[r²SCAN+D3(BJ)-ATM] BaAg2Ga3 (#191), keeping the BaAg2Sn3 lattice: calculated band-gap energy = 0.00 eV
[HSE] Al4SnSiS2 (#82): calculated direct band gap = 1.846 eV
[AM05] YHfAu2Ge2 (P-3m1): mean density of states in a window of roughly ±0.2 eV centred on E_F = 0.534 states/eV per atom
[HSE] Sr4Au2N (I4/mmm) (remark: doubtful: it includes the strain energy of another functional's geometry): E_f = -0.56 eV per atom
[r²SCAN] BaFe2C2 (#139), ε_biax = +1.5% in the (001) plane: volume = 14.1 A^3/atom
[r²SCAN+rVV10] Cd2Zn3O5 (#119): volume = 13.3 A^3/atom
[HSE06+D3(BJ)] ZrTe (#129): volume = 22.6 A^3/atom [measured: ZrTe (P-6m2): volume 23.63 Å³/atom (diffraction)]
[GGA-PBEsol] K4ZnSb2 (#166): lowest zone-centre optic mode frequency (negative when imaginary) = 25.14 1/cm
[HSE03] Cu3AsS4 (#121), +2% [100] uniaxial strain: strain-induced change in total energy = 1.326 meV per atom, uniaxial stress (+ tensile, − compressive) = 1.177 GPa
[LDA] InAlTe3 (Cc): harmonic average of the effective mass of holes over crystal directions = 0.281 m0
[HSE] CdPbO3 (#148), keeping the CdSnO3 lattice: calculated direct band gap = 1.550 eV
[GGA-PBEsol] Ga3B2As4Sb (#8): volume = 19.6 A^3/atom
[HSE12] TiRhCuSi2 (#119): calculated band-gap energy = 0.00 eV
[DD-PBE0] MgHgTe2 (Pmn21), at 2 GPa: calculated band-gap energy = 1.42 eV
[r²SCAN] TiO2 (#12) (remark: doubtful: two programs disagree under PBEsol): highest Γ-point phonon frequency of the simulation cell = 804.8 1/cm
[r²SCAN] K4H2SeSI2 (#6): E_f = -1.25 eV per atom
[LDA] Zn3S2Te (#119) (remark: doubtful): harmonic average of the effective mass of holes over crystal directions = 0.267 m0
[Stillinger-Weber (force field)] HgZn4Se2Te3 (R3m), -2.4% uniaxial strain along [11-20] (remark: without LO-TO splitting): highest phonon wavenumber at q = 0 (without LO–TO splitting) = 318 1/cm
[PBEsol0] ZrAuAl (#216): volume = 20.2 A^3/atom
[mBJ] InCdF3 (Pm-3m): electron effective mass = 0.60 m0
[PET-OMAD-S (machine-learned potential)] TiVRu2 (#123): volume = 13.6 A^3/atom
[GGA-PBEsol] CaCuIn5 (#123): resistivity ρ at 300 K = 15.9 μΩ cm
[r²SCAN] Mn2RuC6As6 (#162): E_f = 1.14 eV per atom
[PBEsol+DMFT] HfTi2InB (#123): largest long-lived d-shell local moment in the paramagnetic state = 0.199 μ_B, maximum instantaneous local moment of a d shell = 1.605 μ_B, quasiparticle mass enhancement = 1.194